Calculated properties

Heusler GdAu2In / r2SCAN / volume: 21.4 Å³ per atom; vs experimental value: volume 20.89 Å³/atom (diffraction)
C9H10NO9Sm [P-1] / r2SCAN+rVV10 / volume: 10.1 Å³ per atom
K3Cu2O4 [Cmcm] / r2SCAN / volume: 16.4 Å³ per atom
Y4Ti3O12 [P-1] / r2SCAN / volume: 12.6 Å³ per atom